DFT results

DFT (PBEsol) predicts that the point defect $\mathrm{Co_{Ge}}$ in Zr$_3$GeO$_8$ in I$\bar{4}$2m (1-in-4 replacement) has a total spin moment m$_s$ of the cell of 5 μB and a largest local magnetic moment (spin contribution) of 2.999 μB.
r2SCAN meta-GGA predicts that the (110) face of FeAl in Imma (t$_{film}$ = 9.6 Å) has a vacuum work function of 4.34 eV.
DFT (PBEsol) predicts that Ca substituting for Mg in MgIrNiGa in F-43m (25% Ca) has a DOS within ~0.4 eV of E$_F$ of 0.408 states/eV per atom.
r2SCAN meta-GGA gives the (100) face of MgCdZn$_2$O$_4$ in I$\bar{4}$m2 (t$_{film}$ = 4.4 Å) an EA of 3.57 eV.
r²SCAN+SOC predicts that Ti$_2$In$_2$N in R$\bar{3}$m has a DOS within ~0.2 eV of E$_F$ of 0.534 states/eV per atom.
DFT-LDA gives the (100) surface of USiS in P4/nmm (7.4 Å film) a computed energy gap of 0.00 eV.
PET-OMat-S+D3(BJ) (machine-learned potential) predicts that the point defect $\mathrm{Se_{S}}$[0] (site 1 of 4) in Hf$_2$PtS$_4$Se$_2$ in P3m1 (36 atoms per supercell, pure elements as reference) has a defect formation energy of 0.56 eV.
HSE06 hybrid DFT gives the point defect $\mathrm{I_{Tl}}$[0] in TlIO$_3$ in R3m (45 atoms per supercell, pure elements as reference) (remark: doubtful: it includes the strain energy of another functional's geometry) a defect formation energy of 3.83 eV.
MACE-MPA-0 (machine-learned potential) gives VHf$_2$NbC$_4$ in C2/m (remark: without LO-TO splitting) a top zone-centre optical mode of 690 cm⁻¹.
r2SCAN meta-GGA predicts that a neutral Cd vacancy (V_Cd) (site 6 of 6) in trigonal Cd6SSeTe4 in P3m1, #156 (relative to the pure elements, supercell of 36 atoms) has a defect formation energy of 3.59 eV.
rVV10 predicts that a two-dimensional crystal of ScInS$_3$ in Cmc2$_1$ (2-layer stack) has an EA of 4.77 eV.
TM predicts that Cu$_3$AsS$_4$ in P$\bar{4}$3m (remark: doubtful: the average over energy may be far from the value at the Fermi level itself, and can even change the other way) has a DOS within ~0.4 eV of E$_F$ of 0.372 states/eV per atom.
HISS predicts that the (11$\bar{2}$0) face of InAl$_2$PSb$_2$ in P3m1 (t$_{film}$ = 6.4 Å) has a computed minimum vertical band gap of 0.988 eV.
r2SCAN meta-GGA gives the (11$\bar{2}$0) face of MgPb$_3$S$_4$ in R$\bar{3}$m (t$_{film}$ = 10.1 Å) an E$_{vac}$ − E$_{VBM}$ of 4.65 eV.
HSE06 hybrid DFT gives ScNiC2 in P4/nmm (remark: doubtful: it includes the strain energy of another functional's geometry) a ΔH$_f$ of -0.34 eV per atom.
r2SCAN meta-GGA predicts that KThCuS$_3$ in Cmcm has a computed largest spacing between adjacent energy levels near the Fermi level of 2.260 eV and a computed E$_{gap}$ (HOMO-LUMO) of 2.260 eV. In the lab, it shows an optical gap of 2.95 eV (at an unstated temperature, by optical spectroscopy).